Calculated properties

Compound	Symmetry	measured	Theory	Remark	Result
Cu2ZnSnS4 (CZTS)	Pmn21, #31	Cu2ZnSnS4 (I-4): formation enthalpy -468 kJ/mol (at 298 K, by reaction calorimetry from simple sulphides)	PBEsol+D3(BJ)	doubtful: it includes the strain energy of another functional's geometry	heat of formation -0.53 eV per atom
GaLuNa2S4	I-4, #82	-	MVS	-	directional harmonic mean hole mass ⟨1/mh*⟩⁻¹ 3.567 m₀
Au2K	Imma, #74	-	HSE06	-	heat of formation -0.16 eV per atom
GaSiTa4	I422, #97	-	MS2	-	D(E) averaged from about 0.2 eV below to about 0.2 eV above EF 0.548 states/eV per atom